Computed values

Compound	Space group	Method	Remark	Result	lab value
Sn2GaZn	P4/mmm, No. 123	r2SCAN	-	N(EF) including spin-orbit coupling 0.43 per eV per atom	-
LaAg3Ga	Cm	r2SCAN	-	Vzz at the La nucleus -3.76 ×10²¹ V/m²; asymmetry parameter η of the La EFG tensor 0.58; abs(CQ) for La 18.7 MHz; position of the highest-frequency peak in the lanthanum NQR spectrum 3.87 MHz; Vzz at the Ga nucleus 2.57 ×10²¹ V/m²; asymmetry parameter η of the Ga EFG tensor 0.14	-
BaBeNpN3	P-1	r2SCAN shifted to the HSE06 gap	-	n (λ = 589 nm, E at 32° to c) 2.38; 589 nm refractive index along an indicatrix axis inclined at 39° to a 2.81; 589 nm refractive index along an indicatrix axis inclined at 51° to a 2.91	-
Sc2SrF8	C2/m, No. 12	HSE06	-	computed smallest direct gap 8.19 eV; computed energy gap including spin-orbit interaction 8.10 eV	-
RuEuB	P4/nmm, No. 129	r2SCAN+rVV10	-	ΔEf -0.35 eV per atom	-
BiGaAu4	C2/m, No. 12	r2SCAN	-	interband ε2 at 3 eV 12; interband ε2 at 5 eV 5.3	-
RuCo4Hf5	P4/mmm, No. 123	r2SCAN	-	Vzz at the Ru nucleus 0.90 ×10²¹ V/m²; asymmetry parameter η of the Ru EFG tensor 0.00; abs(CQ) for Ru 9.98 MHz; position of the highest-frequency peak in the ruthenium NQR spectrum 2.99 MHz	-
Ga4AuAg3Ba2	P-4m2, No. 115	r2SCAN	-	shear elastic modulus 15.2 GPa; Young's modulus 41.8 GPa; Poisson's coefficient ν 0.38; calculated density 7.63 g/cm3; bulk modulus B 56.3 GPa; universal elastic anisotropy (AU) 2.3	-
Ga2WTi2	P4/mbm, No. 127	r2SCAN	-	partial DOS of Ti 3d states at EF per eV and Ti atom 0.80; partial DOS of W 5d states at EF per eV and W atom 0.83; partial DOS of Ga 4s states at EF per eV and Ga atom 0.002; partial DOS of Ga 4p states at EF per eV and Ga atom 0.10	-
CrNi6Zn	P4/mmm	r2SCAN	-	Fermi-level density of states 0.90 per eV per atom	-
Zn17AgY	R3m, No. 160	r2SCAN	-	⟨q_Bader⟩(Y) 1.61 e; ⟨q_Bader⟩(Ag) -0.19 e; ⟨q_Bader⟩(Zn) -0.08 e	-
CuYRbSe3	P21/m, No. 11	r2SCAN+rVV10	-	per-atom electron population of the occupied Rb(4p) states 6.0; barycentre of the filled part of the Rb 4p band referenced to the Fermi energy -10.43 eV; per-atom electron population of the occupied Y(4d) states 1.8; per-atom electron population of the occupied Cu(3d) states 9.6; barycentre of the filled part of the Cu 3d band referenced to the Fermi energy -2.44 eV; per-atom electron population of the occupied Se(4p) states 4.8	-
triiron tetraselenide	I41, No. 80	r2SCAN	-	ΔEf -0.30 eV per atom	Fe3Se4 (C2/m): formation enthalpy -235 kJ/mol, or -0.3479 eV/atom (powder, 298.15 K, assessed thermochemical data)
C16H24N6O8	P-1, No. 2	r2SCAN+rVV10	-	conduction-band effective mass along a 3.3 m0	-
Bi12Pt4La	Im-3, No. 204	r2SCAN+rVV10	-	Vzz at the La nucleus 0.00 ×10²¹ V/m²; Vzz at the Bi nucleus 12.8 ×10²¹ V/m²; asymmetry parameter η of the Bi EFG tensor 0.09; abs(CQ) for Bi 130 MHz; position of the highest-frequency peak in the bismuth NQR spectrum 21.7 MHz	-
L12 Al3Ho	-	r2SCAN	-	average Bader volume of Ho 16.6 Å^3; average Bader volume of Al 19.5 Å^3	-
Ba2TlKF8	P2/m, No. 10	r2SCAN	-	energy above the convex hull 57 meV per atom; cohesive energy (E_coh) 4.43 eV per atom; calculated density 5.14 g/cm3; formation energy with SOC -3.249 eV per atom	-
Zr4Ir7Ga6	Im-3m	r2SCAN	-	per-atom electron population of the occupied Ga(4p) states 2.4; barycentre of the filled part of the Ga 4p band referenced to the Fermi energy -3.38 eV	-
UH2Br2	C2/m, No. 12	r2SCAN+rVV10	-	Vzz at the H nucleus -0.55 ×10²¹ V/m²; asymmetry parameter η of the H EFG tensor 0.02; abs(CQ) for H 0.038 MHz; position of the highest-frequency peak in the hydrogen NQR spectrum 0.029 MHz; Vzz at the Br nucleus 5.28 ×10²¹ V/m²; asymmetry parameter η of the Br EFG tensor 0.17	-
Zn5Cu7Ba	Imm2, No. 44	r2SCAN	-	interband ε2 at 0.5 eV 92; interband ε2 at 0.75 eV 56; interband ε2 at 1 eV 48; interband ε2 at 1.25 eV 41; interband ε2 at 1.5 eV 27; interband ε2 at 2 eV 12	-
CmPSe4	P-1, No. 2	r2SCAN+rVV10	-	DOS effective mass m*_DOS (holes) 3.4 m0; valence-band effective DOS at 300 K 1.6e+20 cm^-3; energy separation to the next valence band of the same spin 0.08 eV	-
Ba2Mg4In3Ga	P-4m2	r2SCAN	-	interband ε2 at 0.5 eV 53; interband ε2 at 0.75 eV 40; interband ε2 at 1 eV 24; interband ε2 at 1.25 eV 12; interband ε2 at 1.5 eV 9.0; interband ε2 at 2 eV 13	-
Mg3Ag3Au2	Pmmm	r2SCAN	metallic, and in good metals electrons carry most of the heat	B/G ratio 3.79; P-wave velocity VP 3.59 km/s; transverse sound velocity 1.59 km/s; average elastic wave velocity vm 1.79 km/s; ΘD 205 K; κph,min 0.56 W/m-K	-
CaBaS2	P4/nmm, No. 129	r2SCAN+rVV10	-	me* in the ab plane 0.33 m0; electron effective mass along the c axis 4.6 m0	-